Simulation summary

## Pb3SeTe2 (Immm)
GW (G₀W₀@r²SCAN) results
calculated smallest direct gap: 0.997 eV

## orthorhombic LiMgLa2Ru2Si4 (C222, orthorhombic), +3% biaxial strain in the (001) plane
PBEsol results
density of states within about 0.2 eV of the Fermi level: 0.798 states/eV per atom
energy relative to the unstrained cell: 18.24 meV/atom
mean in-plane stress, positive in tension: 5.168 GPa

## orthorhombic thallium lead iodide (TlPbI3) (Pnma, orthorhombic)
evGW0@PBEsol results
calculated smallest direct gap: 3.328 eV
lab value: TlPbI3 (Cmcm): band gap 2.25 eV (single crystal)

## tetragonal V5Zn2Al (I4/mmm, tetragonal)
PBEsol results
remark: without LO-TO splitting
top optical phonon: 430 cm-1

## rhombohedral Ti2CuAl2 (R3m, rhombohedral)
EAM (force field) results
shear modulus (Hill average): 28.32 GPa
Young's modulus (Hill average): 76.42 GPa
elastic constant C11: 138.6 GPa
elastic constant C12: 71.77 GPa
elastic constant C13: 53.11 GPa
elastic constant C33: 130.2 GPa

## monoclinic C3H5N3O4 (Cc, monoclinic), at 3 GPa
r²SCAN+D3(BJ) results
longest distance from H to its first shell of neighbours: 1.072 Å
change in volume: -10.97 %

## triclinic AgAlSiTe2Se2 (P1, triclinic)
PBEsol results
hole mass (harmonic mean over directions): 0.371 m_e
energy relative to the C2 order with 100% unlike pairs: 13.29 meV/atom

## AgGaSe2 (P42/m)
PBEsol results
energy of formation: -0.3 eV/atom
lab value: AgGaSe2 (I-42d): formation enthalpy -239.4 kJ/mol (298 K, EMF)

## CaZrO3 (Amm2)
vdW-DF results
mean electron mass: 1.16 m_e

## aluminum antimonide (AlSb)
PBEsol results
shear modulus (Hill average): 29.08 GPa
Young's modulus (Hill average): 74.01 GPa
elastic constant C11: 81.16 GPa
elastic constant C12: 40.80 GPa
elastic constant C44: 37.14 GPa
lab value: shear modulus 33 GPa (polycrystal, 298 K), Young's modulus 79.4 GPa (zincblende, isotropic polycrystal average), C11 89.39 GPa (sphalerite, 300 K, ultrasonic wave propagation), C12 44.27 GPa (single crystal, 300 K), C44 41.55 GPa (sphalerite, 300 K, ultrasonic wave propagation)

## monoclinic Sr4CrFeO6 (C2/m, monoclinic), -0.8% uniaxial strain along [001]
HSE06 results
largest spin moment on one atom: 3.487 μB

## AgAuZnSiS4 (I-4)
HSE06 results
volume: 21 Å³/atom

## MgNi4Zn3 (P4/mmm), on the lattice of MgPd4Zn3
r2SCAN results
density of states within about 0.2 eV of the Fermi level: 0.360 states/eV per atom
shear modulus (Hill average): 36.70 GPa
Young's modulus (Hill average): 89.98 GPa
elastic constant C11: 101.2 GPa
elastic constant C12: 18.61 GPa
elastic constant C13: 45.03 GPa

## trigonal manganese silicon telluride (Mn3Si2Te6) (P-31c, trigonal)
r2SCAN results
remark: not the ground state
calculated band gap: 0.0 eV

## CsZn4Sb2As (P4/mmm)
PET-OMat-S (machine-learned potential) results
energy of formation: -0.2 eV/atom

## RaAg2SiS4 (I222)
HSE06 results
volume: 24 Å³/atom

## tetragonal Ti2FeIr (P4/mmm, tetragonal)
WC results
volume: 14 Å³/atom

## monoclinic CoRu5Sn6 (C2/m, monoclinic), -2.4% biaxial strain in the (001) plane
PBEsol results
calculated band gap: 0.0 eV

## trigonal YbHg2P2 (P-3m1, trigonal)
r2SCAN results
shear modulus (Hill average): 25.61 GPa
Young's modulus (Hill average): 67.69 GPa
elastic constant C11: 119.2 GPa
elastic constant C12: 49.33 GPa
elastic constant C13: 38.48 GPa
elastic constant C33: 87.44 GPa

## tetragonal ordered Ba0.75Ca0.25S (P4/mmm, tetragonal), on the lattice of Ba3CaSe4
r2SCAN results
calculated smallest direct gap: 2.668 eV

## monoclinic ScBN2 (C2/m, monoclinic)
r²SCAN+rVV10 results
mean distance from the Sc site to its 3 nearest neighbours: 2.229 Å

## tetragonal Sc3Rh2Pt (P4/mmm, tetragonal)
r2SCAN results
lattice constant a: 3.228 Å
lattice constant c: 9.757 Å
density: 8.748 g/cm³
mean distance to the nearest neighbour: 2.798 Å

## hexagonal NbZrN2 (P-6m2, hexagonal)
MS-PBEl results
remark: doubtful
mean Fermi velocity: 4.336 10⁵ m/s

## tetragonal GeCO4 (I-4, tetragonal)
PBEsol results
remark: without LO-TO splitting
top optical phonon: 992 cm-1